crystal	space group	method	average volume per atom [Å³/atom]	experimental value
Cr₂MnB₃	Cmcm, No. 63	PBE	8	-
K2CrF4	I4/mmm	r2SCAN+U	16	-
HgAl₂Se₄	I4̄2m, No. 121	r²SCAN	26	HgAl2Se4 (I-4): volume 24.99 Å³/atom (diffraction)
FeOBr	I212121	PBE	29	-
RbAuCl3	P21/c	r2SCAN+rVV10	28	-
BaCrF₄	I4/mcm, No. 140	r2SCAN+U	17	-
NaCuMnS₂	P2₁/m, No. 11	r²SCAN	18	-
KTl₂BSe₃	P2₁/m, No. 11	r²SCAN	29	-
Sc2Zr2O7	Cmm2	r²SCAN	12	-
LiMnF3	R3	r²SCAN	11	-
RbCd₄As₃	R3̄m, No. 166	r²SCAN	27	volume 26.70 Å³/atom (200 K, diffraction)
Ba2CoUO6	Fm-3m	r2SCAN+U	15	-
La₂YMnO₆	P2₁/c, No. 14	r2SCAN+rVV10	14	-
Nb2Co2AlSb	I-42d	PBE	17	-
ordered K₀.₅Na₀.₅CuO₂	P2/m, No. 10	r2SCAN+rVV10	12	-
OsO₂	I4/m, No. 87	r²SCAN	11	OsO2 (P42/mnm): volume 10.75 Å³/atom (diffraction)
Lu₂TiO₅	P2₁/m, No. 11	r²SCAN	13	-
Cs₆AuO₂I	P6̄m2, No. 187	r²SCAN	40	-
LaHfN2F	Imma	HSE06	14	-
KMoReO₆	F4̄3m, No. 216	r²SCAN	13	-
MnCN2	Fdd2	HSE06	15	-
KCoCl4	C2/c	r2SCAN+rVV10	25	-
Rb₉K₂₈Cl₃₇	P4̄m2, No. 115	r2SCAN+rVV10	35	-
CsKNiAs₂	Pmma, No. 51	r²SCAN	31	-
Ta4RuB4	Immm	PBE	12	-
P₂Br₄	P1̄, No. 2	r2SCAN+D4	32	-
CsCr₂F₇	Cmcm, No. 63	r2SCAN+rVV10	15	-
SrEuFe4P4	P4/mmm	r²SCAN	17	-
Be₂Ti₅O₁₂	P2/m, No. 10	r2SCAN+U	10	-
La2MnNi9	Cmmm	r²SCAN	14	-
LiVF₃	Cmc2₁, No. 36	r2SCAN+U	11	-
LiNi₅CoO₈	P1̄, No. 2	r²SCAN	9	-